rutile SnO2, -1.5% uniaxial strain along [100]
functional: PBEsol
remark: without LO-TO splitting
ω_max(Γ): 740 cm-1
measured: unstrained SnO2 (rutile, P42/mnm): highest zone-centre phonon 776 cm⁻¹ (single crystal, B2g, Raman)

TiWC (P3m1), at 5 GPa
functional: PET-MAD-S 1.6 (machine-learned potential)
remark: without LO-TO splitting
ω_max(Γ): 683 cm-1

orthorhombic ordered Hf0.5Zr0.25Ti0.25N (#65)
functional: PET-OMAD-S (machine-learned potential)
remark: without LO-TO splitting
ω_max(Γ): 587 cm-1

Al3PAsBi (Imm2)
functional: MACE-MPA-0 (machine-learned potential)
remark: without LO-TO splitting
ω_max(Γ): 384 cm-1

NaCl-type BaS, -1% uniaxial strain along [110]
functional: PET-OMAD-S (machine-learned potential)
remark: without LO-TO splitting
ω_max(Γ): 147 cm-1
measured: unstrained BaS (Fm-3m): highest zone-centre phonon 150 cm⁻¹ (infrared reflection TO mode)

InGa2P2As (P3m1), at 2 GPa
functional: PBEsol
remark: without LO-TO splitting
ω_max(Γ): 362 cm-1

rhombohedral CuAuLi4Sb2 (#160), +2% biaxial strain in the (0001) plane
functional: PET-OMat-S (machine-learned potential)
remark: without LO-TO splitting
ω_max(Γ): 364 cm-1

GeSnS2Se2, sheet
functional: r2SCAN
remark: without LO-TO splitting
ω_max(Γ): 351 cm-1

tetragonal MgCaS2 (#123)
functional: PBEsol
remark: without LO-TO splitting
ω_max(Γ): 322 cm-1

hexagonal V2TaN3 (#187)
functional: PET-OMat-S (machine-learned potential)
remark: without LO-TO splitting
ω_max(Γ): 642 cm-1

trigonal ordered Sn0.25Ge0.75 (#164), -1.6% biaxial strain in the (0001) plane
functional: LDA
remark: without LO-TO splitting
ω_max(Γ): 283 cm-1

cubic SnC (#216), on the lattice of WC
functional: PBE
remark: without LO-TO splitting
ω_max(Γ): 711 cm-1

rhombohedral ordered CdSe0.5Te0.5 (#160), +2.4% biaxial strain in the (0001) plane, other dimensions held
functional: PBE
remark: without LO-TO splitting
ω_max(Γ): 155 cm-1

cubic CaRbBr3
functional: LDA
remark: without LO-TO splitting
ω_max(Γ): 243 cm-1

SnSiO4 (Cmmm), +4.5% shear strain between [100] and [010]
functional: PET-OMat-S (machine-learned potential)
remark: without LO-TO splitting
ω_max(Γ): 792 cm-1

WAlN2 (P3m1)
functional: MACE-MPA-0 (machine-learned potential)
remark: without LO-TO splitting
ω_max(Γ): 655 cm-1

PtPdSn8 (C222)
functional: PET-OMat-S (machine-learned potential)
remark: without LO-TO splitting
ω_max(Γ): 151 cm-1

hexagonal SnSrTe3 (#194)
functional: PBEsol
remark: without LO-TO splitting
ω_max(Γ): 168 cm-1

trigonal Sn3Ge2Si (#156)
functional: PET-OMat-S (machine-learned potential)
remark: without LO-TO splitting
ω_max(Γ): 349 cm-1

trigonal AlGaInAs3 (#156)
functional: PBE
remark: without LO-TO splitting
ω_max(Γ): 348 cm-1

tetragonal Bi2OSBr2 (#115)
functional: PBE+D3(BJ)
remark: without LO-TO splitting
ω_max(Γ): 346 cm-1

monoclinic ordered Mg0.25Cd0.25Zn0.5O (#6)
functional: SevenNet-l3i5 (machine-learned potential)
remark: without LO-TO splitting
ω_max(Γ): 530 cm-1

trigonal Ga5InP6 (#156)
functional: GFN1-xTB (tight binding)
remark: without LO-TO splitting
ω_max(Γ): 366 cm-1

SnO, sheet
functional: PBE
remark: without LO-TO splitting
ω_max(Γ): 508 cm-1